Simulation summary

NiTi [P3̄]
functional: PET-OMAD-S (machine-learned potential)
volume: 13 Å³/atom
observed: volume = 13.66 Å³/atom (diffraction)

Hf₃VMoC₅ [Cm]
functional: PET-OMat-S (machine-learned potential)
volume: 11 Å³/atom